Computed values

| crystal | space group | system | method | remark | result | measured |
|---|---|---|---|---|---|---|
| Ga4Al2O9 | No. 12 | ion: Cu, by: interstitial, directions: 1 | r2SCAN (on a learned potential's structures, which DFT didn't relax again where its forces were small, with any size correction from that potential's own relaxations) | - | diffusion barrier of interstitial copper along the most favourable path 0.248 eV | - |
| Sb16Te3 | No. 166 | - | r2SCAN+rVV10 | - | total magnetic moment per atom 0.00 μB per atom | - |
| Ca3Fe4V6O24 | No. 2 | - | DFT-r2SCAN | - | G-modulus 36 GPa; E 95 GPa | - |
| (112)-oriented YB2C2 surface | No. 127 | - | r2SCAN+rVV10 | - | work function Φ 2.70 eV | - |
| V4GaC3 | No. 194 | - | DFT (LDA) | - | bulk modulus K 256 GPa | - |
| BaMg5Cu2 | Immm | - | DFT-r2SCAN | - | formation enthalpy -0.05 eV/atom | - |
| LaHfPt | No. 139 | - | DFT-r2SCAN | - | calculated energy band gap 0.00 eV | - |
| cubic Laves phase LuIr2 | - | - | DFT-r2SCAN | - | V/N 17.3 Å^3/atom | volume = 17.30 Å³/atom (diffraction) |
| wurtzite-derived Zn3WN4 | - | Zn-site Ag (Ag_{Zn}) | the study of a defect (r2SCAN, against HSE06's band edges) | - | formation energy of the defect with the Fermi level at mid-gap, under growth conditions that favour it 2.57 eV; defect formation energy at mid-gap on the lowest-energy site under the most favorable growth conditions 2.57 eV | - |
| Cs2Zn3SnP4 | No. 72 | - | DFT-r2SCAN | - | calculated energy band gap 0.47 eV | - |
| Ba3Ta2O7 | No. 139 | neutral O monovacancy (V_{O}), O-rich | DFT-r2SCAN | - | defect formation energy 6.44 eV | - |
| Ti3GaO | No. 221 | - | DFT-r2SCAN | - | formation enthalpy -1.33 eV/atom | - |
| Hg2TeS | No. 33 | - | r2SCAN+rVV10 | - | total magnetic moment per atom 0.00 μB per atom | - |
| (130)-oriented Na2ReO3 surface | No. 12 | - | DFT-r2SCAN | perhaps lowered by a distortion | E_surf 0.86 J m⁻² | - |
| (111)-oriented Lu2MgTe4 surface | No. 227 | - | r2SCAN+rVV10 | - | E_surf 0.67 J m⁻² | - |
| MnCr2O4 | Fd-3m | (100) surface | r2SCAN+U | - | ionization potential (IP) 4.88 eV | - |
| Pd7In | No. 139 | Pd interstitial (Pd_{i}) | DFT-r2SCAN | - | V(host + one Pd atom) − V(host) 29.5 Å³; net spin moment change of the simulation cell after inserting one palladium atom 0.00 μ_B | - |
| DyHfF7 | No. 4 | - | DFT-r2SCAN | 4f levels left out | calculated energy band gap 7.63 eV | - |
| (10-14)-oriented Th2C surface | No. 166 | - | DFT-r2SCAN | - | E_surf 1.01 J m⁻² | - |
| Rh5Pt4 | No. 139 | - | DFT-r2SCAN | - | calculated energy band gap 0.00 eV | - |
| Mo2O2(PO4)(P2O7) | No. 14 | - | r2SCAN+U | the magnetic order is undecided | largest site-resolved magnetic moment 0.42 μ_B; spontaneous magnetization 0.04 T; E(lowest non-FM order) − E(FM) 0.0 meV per magnetic atom | - |
| SrPb7Ti8O24 | No. 221 | - | DFT-HSE06 | - | total magnetic moment per atom 0.00 μB per atom | - |
| In2Ti2O7 | No. 12 | - | DFT-HSE06 | - | calculated energy band gap 4.88 eV | - |
| (71-1)-oriented Fe13Ge2 surface | No. 12 | - | DFT-r2SCAN | - | work function Φ 4.70 eV | - |